Simulation summary

Q: What does rev-vdW-DF2 give for CuCrNI (R3m, No. 160) (under 1 GPa) (remark: not the ground state)?
A: The DOS near E_F (about ±0.2 eV) is 0.549 states/eV per atom, the average Fermi velocity is 2.412 10⁵ m/s, the DOS spin polarization near E_F is 66.44 % and the maximum site-projected spin moment is 2.978 Bohr magnetons.

Task: estimate the HSE06@PBE result for thenardite (sodium sulfate) (Fddd, No. 70) (under biaxial strain of +3% in the (001) plane, other dimensions fixed).
Answer: calculated band gap 6.85 eV

Q: What does r2SCAN give for D022 vanadium trialuminide (+3.6% (001) biaxial strain) (remark: without LO-TO splitting)?
A: The ω_max(Γ) is 347 cm^-1.

Q: What does WC give for V3Co4NiSi4 (vanadium cobalt nickel silicide) (Pm, No. 6)?
A: The DOS near E_F (about ±0.4 eV) is 0.924 states/eV per atom, the DOS spin polarization near E_F is 5.70 % and the maximum site-projected spin moment is 0.911 Bohr magnetons.

Q: What does RPBE give for LiH (Fm-3m)?
A: The calculated band gap is 2.70 eV.

Q: What does PBEsol give for Sr2ZrVO6 (strontium zirconium vanadium oxide) (P4/mmm, No. 123) (+3% (001) biaxial strain)?
A: The N(E_F) is 0.273 states/eV per atom, the DOS spin polarization near E_F is 100 % and the maximum site-projected spin moment is 0.942 Bohr magnetons.

Q: What does PBE give for tantalum pentoxide (Pmm2, No. 25) (+2% (001) biaxial strain)?
A: The first-shell O bond distance (max.) is 2.131 Å and the ε_zz (z normal to the (001) plane) is -1.083 %.

Q: What does PBEsol give for CaBe2As2 (calcium beryllium arsenide) (P-3m1, No. 164) (uniaxial strain ε = +2% along [0001]) (remark: without LO-TO splitting)?
A: The ω_max(Γ) is 456 cm^-1.

Q: What does HSE06 give for an isolated sheet of ordered InSe0.5S0.5 (remark: doubtful)?
A: The electron affinity is 3.42 eV.

Task: estimate the r2SCAN result for HfPtGe2 (hafnium platinum germanide) (Pmn2_1, No. 31) (+1% (001) biaxial strain).
Answer: calculated band gap 0.00 eV

Q: What does PBEsol give for BeZnSTe (Cm, No. 8) (-1.6% (001) biaxial strain)?
A: The volume per atom is 19.9 Å³ per atom.

Q: What does HSE06@PBE give for GaAl2N3 (gallium aluminum nitride) (P-3m1, No. 164)?
A: The calculated E_g^dir is 5.439 eV.
In experiments on GaAl2N3 (alloy, P63mc), the band gap is 4.87 eV (film, optical transmittance and reflectance).

Q: What does HSE06@PBE give for ordered Mg2Ge0.5Si0.5O4 (P3m1, No. 156)?
A: The calculated band gap is 5.82 eV.

Q: What does GFN1-xTB (tight binding) give for GeSi3 (R3m) (remark: without LO-TO splitting)?
A: The ω_max(Γ) is 442 cm^-1.
Experiment gives Si0.75Ge0.25 (diamond-type random alloy, Fd-3m) a highest zone-centre phonon of 502 cm⁻¹ (film, 300 K, Raman scattering).

Task: estimate the GW (G0W0@PBEsol) result for MoSTe (R3m) (+1.2% biaxial strain in the (0001) plane).
Answer: calculated band gap 0.62 eV

Task: estimate the MACE-MPA-0 (machine-learned potential) result for TaNbC (tantalum niobium carbide) (P3m1, No. 156) (50% unlike-species pairs, P3m1 ordering).
Answer: energy per atom referenced to the P3m1-ordered phase with 40% unlike pairs -2.645 meV per atom

Task: estimate the PET-MAD-S 1.6 (machine-learned potential) result for Ge3S2Se (P-3m1).
Answer: C44 55.77 GPa, isotropic Poisson ratio (VRH) 0.239, speed of sound (longitudinal, polycrystalline) 4.675 km/s, aggregate shear-wave velocity V_S 2.739 km/s and θ_D from the mean sound velocity 329.1 K

Task: estimate the LDA result for Tl2AgTiF6 (thallium silver titanium fluoride) (Fm-3m, No. 225).
Answer: calculated band gap 0.00 eV

Task: estimate the r2SCAN result for ZrSn2PtSe8 (zirconium tin platinum selenide) (C2/m, No. 12) (sheared by +3% between the [001] and [010] axes).
Answer: strain-induced change in total energy 1.170 meV per atom and shear stress σ_s 0.476 GPa

Q: What does PW91 give for ordered ScIn0.5Ga0.5O3 (P-3m1, No. 164) (-1.6% (0001) biaxial strain)?
A: The hole effective mass m_h* harmonically averaged over directions is 0.767 m_0.

Task: estimate the optB86b-vdW result for CdTiO2Te (P4/mmm, No. 123).
Answer: DOS near E_F (about ±0.2 eV) 0.236 states/eV per atom

Task: estimate the GW (G0W0@PBEsol) result for sphalerite zinc telluride.
Answer: calculated E_g^dir 2.235 eV
Measurements on ZnTe (F-43m) find a band gap of 2.26 eV (cubic, 300 K).

Task: estimate the PBE result for strontium titanate (Pm-3m, No. 221) (at the lattice parameters of SrZrO3).
Answer: average distance from each atom to its closest neighbor 2.260 Å and avg. NN distance at the Ti site (6 neighbors) 2.087 Å

Q: What does PET-MAD-S 1.6 (machine-learned potential) give for an isolated sheet of ordered InTe0.5Se0.5?
A: The average in-plane Young's modulus of the sheet is 45.48 N/m.

Task: estimate the PBEsol result for cubic perovskite lead zirconate.
Answer: electron effective mass 0.27 m_0

Task: estimate the PET-OMat-S (machine-learned potential) result for Pb2CuS3 (lead copper sulfide) (P-6, No. 174).
Answer: softest optical mode frequency at q = 0 (negative if unstable) -77.12 cm^-1

Q: What does PBEsol give for NbCrCN (P3m1, No. 156) (+3% (11-20) biaxial strain)?
A: The DOS near E_F (about ±0.2 eV) is 0.182 states/eV per atom, the strain-induced change in total energy is 35.99 meV per atom and the half-trace of the in-plane stress tensor (compression negative) is 19.85 GPa.

Q: What does MS2 give for α-quartz silica (-3% (0001) biaxial strain)?
A: The volume per atom is 12.1 Å³ per atom.
Measurements on unstrained SiO2 (P3221) find a volume of 12.57 Å³/atom (diffraction).

Q: What does PBE give for GaAlNP (P3m1, No. 156)?
A: The volume per atom is 15.4 Å³ per atom.

Q: What does PBEsol give for Ag8O3S (P-42m, No. 111) (remark: doubtful)?
A: The cell length c is 10.19 Å.

Task: estimate the PBEsol result for Mg2GeSiN4 (Pc) (-0.8% uniaxial strain along [100]).
Answer: volume per atom 11.2 Å³ per atom

Q: What does GFN1-xTB (tight binding) give for GaAl2PAs2 (P3m1, No. 156) (under 1.5 GPa)?
A: The volume per atom is 21.6 Å³ per atom.